According to HSE, CoPd₅ in Cmmm, orthorhombic (remark: doubtful: it includes the strain energy of another functional's geometry) has a formation enthalpy of -0.2 eV/atom.
According to GGA-PBEsol, silicon-site gallium in ordered ZrTiGe₀.₅Si₀.₅ in P4mm, tetragonal (1 in every 4 substituted) has a ΔE_sub of 1.1 eV.
According to LAK, Au substituting for Bi (6-fold site) in pilsenite (Bi4Te3) in R-3m (1 in 16) has a ΔE_sub of 0.5 eV.
According to r²SCAN, neutral interstitial oxygen in Fr₂AgSbCl₆ in Fm3̄m, cubic (cell size N_atoms = 30) has a maximum host-atom displacement of 0.290 Å.
According to GGA-PBEsol, germanium-site tin in ordered BeGeP₀.₅As₁.₅ in C2, monoclinic (1 in every 8 substituted) has a calculated widest band gap in the vicinity of the Fermi level of 0.542 eV and a calculated electronic gap between occupied and empty levels of 0.542 eV.
At the GGA-PBEsol level, a neutral tellurium-site vacancy in UBiTe in P4/nmm, tetragonal (cell size N_atoms = 24) shows an average DOS within approximately ±0.4 eV of the Fermi level of 2.377 states/eV per atom, a degree of spin polarisation around E_F of 85.72 %, a total spin moment m_s of the cell of 22.79 μB and a maximum local spin moment of 2.535 μB.
At the r²SCAN level, a neutral Se vacancy (site 3 of 3) in WSe6ICl6 in P-1 (28-atom cell, from the pure elements) (remark: doubtful: it includes the strain energy of another functional's geometry) shows a ΔE_f of 0.3 eV.
According to r²SCAN, gallium-site indium in SrCaPdGa in C2, monoclinic (1 in every 7 substituted) has a lattice constant a of 4.402 Å, a unit-cell edge length b of 11.53 Å, a unit-cell parameter c of 4.426 Å, a mean dopant–neighbour distance over the 2 closest atoms of 2.717 Å and a relative change in volume per atom of 1.351 %.
According to r2SCAN+SOC, Hf₂Ti₄In₃ in C2/m, monoclinic has an average DOS within approximately ±0.4 eV of the Fermi level of 0.876 states/eV per atom.
At the r2SCAN+D3(BJ)-ATM level, the (100) surface of AgIn2AsSe2 in I-4m2 (8.5 Å film) shows a γ_surf of 0.5 J/m2.
At the r²SCAN level, ordered Ni₅Al₀.₅Ga₀.₅As in I4/mmm, tetragonal shows a D_calc of 8.325 g cm⁻³, an average distance from each atom to its closest neighbor of 2.371 Å, a lattice constant a of 5.123 Å, a unit-cell parameter c of 12.67 Å, an average bond length from Ga to its 12 closest atoms of 2.520 Å and an average bond length from Al to its 12 closest atoms of 2.515 Å.
In experiments on Cu2CdGeSe4 (Pmn21), a = 8.064, b = 6.882, c = 6.604 Å (powder X-ray diffraction, on the paper's own axes). At the r²SCAN level, wurtzite-stannite copper cadmium germanium selenide shows a lattice constant a of 8.103 Å, a unit-cell edge length b of 6.891 Å and a unit-cell parameter c of 6.620 Å.
According to r²SCAN, Mg₂PdBi in P4/mmm, tetragonal has a lattice constant a of 3.299 Å and a unit-cell parameter c of 7.745 Å.
At the HSE06+D3(BJ) level, a neutral Ga vacancy (site 5 of 8) in Ga8Te3Se3S2 in Cm (32-atom cell) shows a calculated widest band gap in the vicinity of the Fermi level of 1.022 eV and a calculated electronic gap between occupied and empty levels of 0.000 eV.
According to HSE06+D3, a sheet of Na2H6PtO6 in P-3 (1 layer) has a calculated E_g^dir of 5.061 eV.
At the HSE12s level, Co2GaGe in Fm-3m shows an average DOS within approximately ±0.2 eV of the Fermi level of 0.351 states/eV per atom, a degree of spin polarisation around E_F of -58.17 % and a maximum local spin moment of 1.333 μB.